{"formula": "PdBi", "sg": "P6_3/mmc", "xc": "PBEsol", "atomic volume [Å^3/atom]": 22.1, "experiment": "volume = 22.04 Å³/atom (diffraction)"}
{"formula": "rock salt NaF", "xc": "PBE", "atomic volume [Å^3/atom]": 13.1, "experiment": "volume = 12.49 Å³/atom (341 K, diffraction)"}
{"formula": "LiHF2", "sg": "I4/mcm", "xc": "revPBE", "atomic volume [Å^3/atom]": 8.6}
{"formula": "NaTaN2", "sg": "R-3m", "xc": "PBEsol", "atomic volume [Å^3/atom]": 11.8}
{"formula": "anatase-type ZrO2", "xc": "PBEsol", "atomic volume [Å^3/atom]": 14.2, "experiment": "ZrO2 (P21/c): volume = 11.72 Å³/atom (diffraction)"}
{"formula": "B2 IrAl", "sg": "Pm-3m", "case": "-1.5% isotropic strain within the (001) plane", "xc": "PBEsol", "atomic volume [Å^3/atom]": 13.2}
{"formula": "xenotime YPO4", "sg": "I4_1/amd", "xc": "PW91", "atomic volume [Å^3/atom]": 12.2, "experiment": "volume = 11.87 Å³/atom (diffraction)"}
{"formula": "TaVC2", "sg": "P-6m2", "xc": "SevenNet-l3i5 (machine-learned potential)", "atomic volume [Å^3/atom]": 10.5}
{"formula": "Rb2PtSi2", "sg": "P-3m1", "xc": "r²SCAN", "atomic volume [Å^3/atom]": 40.8}
{"formula": "NbRuGa2", "sg": "I-4m2", "xc": "PBEsol", "atomic volume [Å^3/atom]": 14.9}
{"formula": "ZnO", "sg": "F-43m", "case": "+2.4% biaxial strain in the (001) plane", "xc": "PET-OMat-S+D3(BJ) (machine-learned potential)", "atomic volume [Å^3/atom]": 12.2, "experiment": "unstrained ZnO (P63mc): volume = 11.80 Å³/atom (diffraction)"}
{"formula": "Ag2ZnGe", "sg": "F-43m", "xc": "BLYP", "atomic volume [Å^3/atom]": 19.1}
{"formula": "gamma-CuBr", "sg": "F-43m", "xc": "PBEsol", "atomic volume [Å^3/atom]": 21.8, "experiment": "volume = 23.09 Å³/atom (diffraction)"}
{"formula": "Ga2AlAs3", "sg": "I-4m2", "xc": "GFN1-xTB (tight binding)", "atomic volume [Å^3/atom]": 23.2}
{"formula": "zinc blende BP", "xc": "PBE", "atomic volume [Å^3/atom]": 11.8, "experiment": "volume = 11.77 Å³/atom (diffraction)"}
{"formula": "LaIrSi3", "sg": "I4mm", "xc": "PBEsol", "atomic volume [Å^3/atom]": 17.8, "experiment": "volume = 17.99 Å³/atom (diffraction)"}
{"formula": "zinc-blende CdTe", "sg": "F-43m", "xc": "PBEsol", "atomic volume [Å^3/atom]": 34.2, "experiment": "volume = 34.01 Å³/atom (diffraction)"}
{"formula": "Cu", "sg": "Fm-3m", "case": "under an applied pressure of 1.5 GPa", "xc": "MEAM (force field)", "atomic volume [Å^3/atom]": 11.7, "experiment": "Cu (Fm-3m) at ambient pressure: volume = 11.50 Å³/atom (diffraction)"}
{"formula": "CsCl-type NiGa", "xc": "PBE", "atomic volume [Å^3/atom]": 12.4, "experiment": "volume = 12.02 Å³/atom (diffraction)"}
{"formula": "In3P2N", "sg": "I-4m2", "xc": "PET-OMAD-S (machine-learned potential)", "atomic volume [Å^3/atom]": 21.7}
{"formula": "zinc blende CdSe", "xc": "PW91", "atomic volume [Å^3/atom]": 29.5, "experiment": "CdSe (P63mc): volume = 28.05 Å³/atom (diffraction)"}
{"formula": "PdTe2", "sg": "P-3m1", "case": "at 2 GPa", "xc": "PET-OMAD-S (machine-learned potential)", "atomic volume [Å^3/atom]": 23.2, "experiment": "PdTe2 (P-3m1) at ambient pressure: volume = 23.90 Å³/atom (113 K, diffraction)"}
{"formula": "YNi2B2C", "sg": "I4/mmm", "xc": "LDA", "atomic volume [Å^3/atom]": 10.2}
{"formula": "rock salt CaS", "xc": "PBEsol", "atomic volume [Å^3/atom]": 22.3, "experiment": "volume = 23.03 Å³/atom (diffraction)"}